Computed values

According to DFT (PBE), Ga4As3P in P-43m has a unit cell dimension a of 5.687 Å.

According to DFT (PBE), InAlO₃ in R3c has a computed min. direct gap of 2.279 eV.

According to PET-OMat-S (machine-learned potential), Hf₄S₅ClSe₂ in P3m1 (widely separated impurity pair) (remark: doubtful: it includes the strain energy of another functional's geometry) has an E_int of the pair (< 0 for attraction) of 0.120 eV.

At the hybrid DFT (HSE06) level, a nanosheet of Bi₂Sb₂TeSe₅ shows a computed E_gap of 1.08 eV.

At the DFT (PBEsol) level, the (010) NbTaAsP surface in Imm2 (5.1 Å thick film) shows a mean distance to the closest neighbouring atom of 2.486 Å, a geometric slab thickness excluding atomic radii of 3.559 Å and a shortest interatomic distance of 2.431 Å.

At the DFT (PBE) level, Ag on the Cu site in orthorhombic lanthanum copper oxide (site fraction 1/4) shows an average DOS within approximately ±0.4 eV of the Fermi level of 0.141 states/eV per atom.

At the DFT (LDA) level, a neutral Mo vacancy (next to 6 Te) in MoSeTe in P-6m2 (24-atom cell) shows a computed occupied-unoccupied gap of 0.000 eV.

At the PET-MAD-S 1.6 (machine-learned potential) level, Mo₂Nb in P3̄m1 (remark: doubtful: the cell is unstable against strain in DFT) shows an elastic stiffness constant C11 of 262.6 GPa, an elastic stiffness constant C12 of 153.4 GPa, an elastic stiffness constant C13 of 119.4 GPa, an elastic stiffness constant C33 of 302.3 GPa and an elastic stiffness constant C44 of 8.93 GPa.

At the DFT (r2SCAN) level, TiN (titanium(III) nitride) shows a unit cell dimension a of 4.240 Å. Measurements on TiN (Fm-3m) find a = 4.24 Å.

At the DFT (PBEsol) level, Sb on the Te site in a sheet of MoTe₂ (molybdenum(IV) telluride) (site fraction 1/24) shows a ΔE_sub of 1.24 eV.

According to r2SCAN+rVV10, vanadium on the Zr site in ZrTiO₄ (zirconium titanate) in P2/c (site fraction 1/6) has a net spin magnetization integrated over the cell of 1 Bohr magnetons and a largest on-site spin moment of 0.717 Bohr magnetons.

At the DFT (r2SCAN) level, W₂S₃Se in P3m1 shows a computed largest eigenvalue gap in the neighborhood of the Fermi level of 0.949 eV and a computed occupied-unoccupied gap of 0.949 eV.

At the DFT (PBEsol) level, the (100) Hf₃C₂N surface in C2/m (6.8 Å thick film) shows a surface energy γ of 1.80 J/m².

At the DFT (LDA) level, Nb₃TaN₄Br₄ in P3m1 shows a V/N of 16.6 Å³/atom.

At the DFT (PBEsol) level, N on the O site (next to 1 Cd and 3 Zn) in ZnCdO₂ in P3m1 (site fraction 1/18) shows a unit cell dimension a of 3.378 Å, a lattice constant c of 5.628 Å, an avg. dopant–NN distance (4 neighbors) of 2.020 Å and a change in average atomic volume of -0.200 %.

At the PET-MAD-S 1.6 (machine-learned potential) level, the (11-20) surface of PbMgSeTe in R3m (6.4 Å film) shows a surface energy γ of 0.50 J/m².

At the MACE-MPA-0+D3(BJ) (machine-learned potential) level, a sheet of Bi3SbSe2Te4 in Pm (1 layer) shows a cleaving energy of 0.45 J/m².

At the DFT (LDA) level, the (112̄0) surface of MgSnN₂ (magnesium tin nitride) in R3m (8.4 Å thick film) shows a computed E_gap of 0.17 eV. Measurements on bulk MgSnN2 (alloy, Fm-3m) find a band gap of 2.3 eV.

According to DFT (r2SCAN), the (112̄0) Ge₅Si surface in P3m1 (H-terminated 8.1 Å slab) has an ionization energy of 4.68 eV.

According to DFT (LDA), VTiPb₂O₆ in P4/mmm has an elastic stiffness constant C33 of 345.6 GPa and an elastic stiffness constant C44 of 103.2 GPa.

At the WC level, Tc₂KRbO₈ in I4̄ (remark: doubtful: it includes the strain energy of another functional's geometry) shows an E_form of -1.73 eV per atom.

According to PET-OMat-S (machine-learned potential), the (11-20) surface of delta-WN in P-6m2 (8.6 Å film) has a surface energy γ of 1.75 J/m².

According to DFT (PBE), the (112̄0) Al₃NiPt surface in P3m1 (4.1 Å thick film) has a surface energy γ of 1.50 J/m².

At the DFT (r2SCAN) level, Ni on the vanadium site in MoHfV₂O₈ in Cmmm (site fraction 1/4) (remark: doubtful: it includes the strain energy of another functional's geometry) shows a ΔE_sub of 3.66 eV.